At the vdW-DF3-opt2 level, Ti3Zn2Sn [P4/mmm] (on the lattice of Ti3Zn2Ga) shows a density of states within about 0.2 eV of the Fermi level of 0.867 states/eV per atom. According to DFT-LDA, SrCaAuAs [F-43m] has a formation energy of -0.99 eV/atom. At the AM05 level, Pb₂O₃ [P2₁/c, No. 14] shows a calculated band gap of 1.15 eV. At the GGA-PBEsol level, Cs₅HBr₄ [C2/m, No. 12] shows a shear modulus (Hill average) of 5.59 GPa, a Young's modulus (Hill average) of 14.30 GPa, a highest zone-centre vibration of the computed cell of 443.5 cm⁻¹, a Poisson's ratio (Hill average) of 0.279, a longitudinal speed of sound in a polycrystal of 2.208 km/s and a transverse speed of sound in a polycrystal of 1.221 km/s. According to GGA-PBEsol, ZnHfO₃ [R-3, No. 148] has a bulk modulus of 169 GPa. According to PET-OMat-S (machine-learned potential), Hf₃ZnCd₂Ga₆ [C2/m, No. 12] has a shear modulus (Hill average) of 42.37 GPa, a Young's modulus (Hill average) of 110.2 GPa, a highest zone-centre vibration of the computed cell of 191.1 cm⁻¹, an energy of mixing from HfZnGa2 and HfCdGa2 in the P4/mmm structure of 6.965 meV/atom, a Poisson's ratio (Hill average) of 0.301 and a longitudinal speed of sound in a polycrystal of 3.938 km/s. At the GGA-PBEsol level, ZrNb₅N₆ [P-6m2, No. 187] shows a formation energy of -1.40 eV/atom. According to PET-OMAD-S (machine-learned potential), Cd4SSe2Te [P-4m2] (at 4 GPa) has a volume of 26.8 Å³/atom. According to r2SCAN meta-GGA, chalcopyrite BeSiN₂ has a calculated band gap of 4.21 eV. Measurements on VB2 (P6/mmm) find a volume of 7.93 Å³/atom (295 K, diffraction). At the r2SCAN meta-GGA level, hexagonal VB₂ shows a volume of 7.8 Å³/atom. According to DFT-LDA, Sn₃O₄ [P2₁/c, No. 14] (under biaxial strain of +3.6% in the (100) plane) has a calculated smallest direct gap of 2.226 eV. According to r2SCAN meta-GGA, Ta2NbV3Mn6 [Cmmm] (+2% biaxial strain in the (010) plane) has a lowest optical phonon at the zone centre (negative if imaginary) of 115.1 cm⁻¹. At the GGA-PBEsol level, Co2NiSi3P6 [C2] (at 8 GPa) shows a density of states within about 0.4 eV of the Fermi level of 0.446 states/eV per atom. Experiment gives FePt (P4/mmm) at ambient pressure a volume of 13.70 Å³/atom (diffraction). According to SCAN, L10 FePt [P4/mmm] (at 12 GPa) has a volume of 12.9 Å³/atom. At the DFT-LDA level, HfRuN₂ [Pmma, No. 51] shows a density of states within about 0.2 eV of the Fermi level of 0.527 states/eV per atom. At the r2SCAN meta-GGA level, MgGaPd₂ [Fm-3m, No. 225] shows a lowest optical phonon at the zone centre (negative if imaginary) of 115.5 cm⁻¹. According to r2SCAN meta-GGA, YV₂Ga₂ [I4/mmm, No. 139] (P = 5 GPa) (remark: without LO-TO splitting) has a highest zone-center phonon frequency of 291 cm-1. At the r²SCAN+SOC level, RbK₃N₄F₂ [Cm, No. 8] (P = 5 GPa) shows a density of states within about 0.2 eV of the Fermi level of 0.403 states/eV per atom. According to HSE06 hybrid DFT, Rb2SeI4 [I4/mmm] has a mean electron effective mass of 0.54 m_e. According to PET-OMat-S (machine-learned potential), VPt [P4/mmm, No. 123] (under biaxial strain of -1% in the (001) plane) has an energy relative to the unstrained cell of 4.015 meV/atom and a mean in-plane stress, positive in tension of -4.639 GPa. At the GGA-PBEsol level, SrLi₂GeS₂Se₂ [C2, No. 5] (under biaxial strain of -2% in the (001) plane) shows a static dielectric constant of 10.4. According to MACE-MPA-0 (machine-learned potential), Ti₂AlN MAX phase (+2% axial strain in the [1-100] direction) has a lowest optical phonon at the zone centre (negative if imaginary) of 100.1 cm⁻¹. According to HSE06 hybrid DFT, Pb₃ZnS₂Se₂ [R3m, No. 160] has a calculated smallest direct gap of 1.300 eV. At the r²SCAN+D3(BJ) level, CTe₂ [Pa-3, No. 205] (P = 3 GPa) shows a volume of 29.1 Å³/atom. According to optB88-vdW, Ga₃AlAs₂Sb₂ [Pmm2, No. 25] has a calculated band gap of 0.00 eV. According to r2SCAN meta-GGA, Ca₈SnGeP₂ [I4/mmm, No. 139] has a volume of 29.6 Å³/atom. At the HSE06 hybrid DFT level, Pb4S2SeTe [P4mm] (+4.5% uniaxial strain along [100]) shows a calculated smallest direct gap of 0.827 eV, an energy relative to the unstrained cell of 10.14 meV/atom and a uniaxial stress, positive in tension of 2.457 GPa. According to DFT-LDA, Au₃Ag₂In [P-6m2, No. 187] has a density of states within about 0.2 eV of the Fermi level of 0.281 states/eV per atom. According to rSCAN, Al₅P₃As₂ [R3m, No. 160] has a hole mass (harmonic mean over directions) of 0.328 m_e. According to r2SCAN meta-GGA, Ge₅Si₃ [P-4m2, No. 115] has a formation energy of 0.01 eV/atom. At the GGA-PBEsol level, Pt6SiGe3 [C2/m] (+0.8% uniaxial strain along [100]) shows a lowest optical phonon at the zone centre (negative if imaginary) of 52.52 cm⁻¹. At the r²SCAN+SOC level, ZrV2Al2 [P4/mbm] shows a volume of 16.1 Å³/atom.